First-principles data

Task: estimate the B3PW91 result for BiBaNa in P4/nmm.
Answer: theoretical band gap 1.25 eV

Task: estimate the HSE06 result for cubic OsBaO3.
Answer: theoretical band gap 0.00 eV
As measured, it has a band gap of 0 eV (a metal, no gap).

Task: estimate the DD-RSH-CAM result for CdBa2F6 in P-3m1 (on the lattice of Ba2MgF6).
Answer: theoretical band gap 10.97 eV

Q: What does SCAN+rVV10 give for PbSn3Si in R3m (on the lattice of Sn3GeSi)?
A: The theoretical band gap is 0.00 eV.

Q: What does PBE0 give for In2S2Te in I41md?
A: The theoretical band gap is 3.13 eV.

Task: estimate the r²SCAN result for Cs3AuSeS in R3c.
Answer: theoretical band gap 2.41 eV

Task: estimate the SCAN+rVV10 result for BiSBr in P21/m (+1.6% biaxial strain in the (100) plane, other dimensions held).
Answer: theoretical band gap 1.46 eV
Measurements on unstrained BiSBr (SbSI type, Pnma) find a band gap of 1.88 eV.

Q: What does HSE06 give for Ti2MoNi in P4/mmm?
A: The theoretical band gap is 0.00 eV.

Q: What does PBE0 give for ScInGaN3 in P3m1?
A: The theoretical band gap is 3.51 eV.

Q: What does PBEsol give for Hf4GeC3 in Pm-3m?
A: The theoretical band gap is 0.00 eV.

Q: What does LAK give for CuPtCaGe2 in I-4m2?
A: The theoretical band gap is 0.00 eV.

Task: estimate the HSE06 result for MoWTe3Se in Cm.
Answer: theoretical band gap 0.91 eV

Task: estimate the revM11 result for PtS in P42/mmc (+1.5% shear strain between [001] and [100]).
Answer: theoretical band gap 6.63 eV
In experiments on unstrained PtS (P42/mmc), the band gap is 0.64 eV (thermal gap).

Q: What does mBJ give for ordered SrSe0.25Te0.75 in Cmmm?
A: The theoretical band gap is 2.45 eV.

Task: estimate the HSE06 result for Zn3CdSe3Te in R3m.
Answer: theoretical band gap 1.44 eV

Q: What does HISS give for ZrOsSn in P-62m?
A: The theoretical band gap is 0.00 eV.

Q: What does HSE06 give for Al3Ir2Ca in P4/mmm?
A: The theoretical band gap is 0.00 eV.

Q: What does HSE12s+SOC give for C49 ZrSi2?
A: The theoretical band gap is 0.00 eV.
As measured, ZrSi2 (Cmcm) has a band gap of 0 eV (metallic, no gap).

Task: estimate the HSE06+D3 result for O1-NiO2 (-0.8% uniaxial strain along [1-100]).
Answer: theoretical band gap 2.68 eV

Q: What does HISS give for ZnSiN2 in I-42d?
A: The theoretical band gap is 5.29 eV.

Q: What does sX-LDA give for emplectite BiCuS2?
A: The theoretical band gap is 1.30 eV.
In experiments on it, the band gap is 1.65 eV (approximate value).

Q: What does PBEsol give for CsCdSb in P4/nmm?
A: The theoretical band gap is 0.00 eV.

Task: estimate the HISS+SOC result for InCdAgSe3 in Cm.
Answer: theoretical band gap 1.08 eV

Q: What does HSE06 give for ScBiSe in P4/nmm?
A: The theoretical band gap is 0.00 eV.